Calculated properties

Compound & Symmetry & Case & Theory & Remark & Result & experimental value \\
\hline
Ti$_4$CuAl$_3$ & P4/mmm & - & GGA-PBEsol & - & bulk modulus K 125 GPa & - \\
CsRbGeBr$_4$ & I4mm & - & GGA-PBEsol & doubtful: two programs disagree under PBEsol & static dielectric constant κ 30 & - \\
ZnScSe$_2$ & R-3m & - & HSE & - & formation energy -1.1 eV per atom & - \\
PbS2 & Pnnm & - & LC-ωPBE & - & computed minimum direct band gap 6.099 eV & - \\
L12 Pt$_3$Sn & - & (111) plane strained biaxially by +0.5% & GGA-PBEsol & without LO-TO splitting & highest Γ-point phonon frequency 174 cm-1 & - \\
W$_2$TiAl & P4$_2$/mmc & - & r²SCAN & - & electronic density of states near the Fermi level (within about 0.2 eV) 1.023 states/eV per atom & - \\
NiSe & R-3m & at the lattice parameters of NiTe & BEEF-vdW & - & electronic density of states near the Fermi level (within about 0.2 eV) 1.034 states/eV per atom; average Fermi velocity 2.958 10⁵ m/s & - \\
CsVOBrCl$_3$ & P1 & - & HSE & - & computed minimum direct band gap 2.318 eV & - \\
ordered HgS$_{0.5}$Te$_{0.5}$ & P-4m2 & - & GGA-PBEsol & - & frequency of the lowest Γ-point optical mode (negative values denote imaginary frequencies) 19.28 cm-1 & - \\
TaCo$_2$Sb$_2$ & P-3m1 & - & r²SCAN & - & ρ 8.523 g/cm^3; average nearest-neighbour interatomic distance 2.539 angstrom; cell length a 4.125 angstrom; lattice parameter c 7.169 angstrom; avg. NN distance at the Sb site (4 neighbors) 2.654 angstrom & - \\
WMoTaC$_3$ & P-6 & - & r²SCAN & without LO-TO splitting & highest Γ-point phonon frequency 658 cm-1 & - \\
ordered AlP$_{0.75}$As$_{0.25}$ & Amm2 & (010) plane strained biaxially by -3% & GFN1-xTB (tight binding) & - & elastic strain energy 17.07 meV/atom; direction-averaged in-plane stress σ$_{ip}$ (positive for tension) -4.329 GPa & - \\
ordered K$_{0.5}$Rb$_{0.5}$MgBi & P4mm & - & PET-OMat-S (machine-learned potential) & - & VRH shear modulus G 11.65 GPa; polycrystalline Young's modulus (Hill) 28.66 GPa; stiffness matrix element C11 40.81 GPa; stiffness matrix element C12 8.26 GPa; stiffness matrix element C13 10.25 GPa; stiffness matrix element C33 24.29 GPa & - \\
ordered AlAs$_{0.5}$Sb$_{0.5}$ & I-42d & - & HSE & - & volume 26 Å3/atom & - \\
Mo8Pd & I4/mmm & - & r²SCAN & - & electronic density of states near the Fermi level (within about 0.2 eV) 0.894 states/eV per atom; VRH shear modulus G 82.64 GPa; polycrystalline Young's modulus (Hill) 223.6 GPa; stiffness matrix element C11 359.9 GPa; stiffness matrix element C12 211.5 GPa; stiffness matrix element C13 177.7 GPa & - \\
MnCo & Pmma & +1% biaxial strain in the (001) plane & HSE & - & computed band gap 0.0 eV & - \\
Sn3S3Se2Te & P3m1 & - & r²SCAN+rVV10 & - & frequency of the lowest Γ-point optical mode (negative values denote imaginary frequencies) 17.26 cm-1 & - \\
BTe & P-3m1 & - & HSE06+D3 & doubtful: two programs disagree under rVV10 & computed band gap 2.4 eV & - \\
Mo2Co5Pt & Amm2 & - & SevenNet-0 (machine-learned potential) & - & formation energy -0.2 eV per atom & - \\
Sr$_3$Cr$_2$O$_6$ & I4/mmm & - & PET-OMat-S (machine-learned potential) & - & frequency of the lowest Γ-point optical mode (negative values denote imaginary frequencies) 83.45 cm-1 & - \\
Ti$_2$Ga & P6$_3$/mmc & - & GGA-PBEsol & - & volume 16 Å3/atom & volume 16.15 Å³/atom (diffraction) \\
CoMn$_7$ & Fm-3m & at the lattice parameters of CoNi$_7$ & GGA-PBEsol & - & frequency of the lowest Γ-point optical mode (negative values denote imaginary frequencies) 139.5 cm-1 & - \\
Li$_3$BiS$_4$ & I-42m & - & GGA-PBEsol & doubtful & electron effective mass 0.68 m_e & - \\
PdPt$_2$Sb$_2$ & R-3m & - & LDA & - & electronic density of states near the Fermi level (within about 0.2 eV) 0.376 states/eV per atom & - \\